First-principles data

1. L10 CuAu (P4/mmm): PBEsol+D3(BJ) volume 13.9 Å³/atom; vs experiment: volume = 14.39 Å³/atom (diffraction)
2. Sn2Ge3Si3 (Cm): PET-MAD-S 1.6 (machine-learned potential) volume 24.6 Å³/atom
3. Hf2WMoN4 (C2/m), at p = 3 GPa: PBEsol volume 10.6 Å³/atom
4. magnesium silicide (Fm-3m): PBEsol volume 21.1 Å³/atom; vs experiment: volume = 21.34 Å³/atom (diffraction)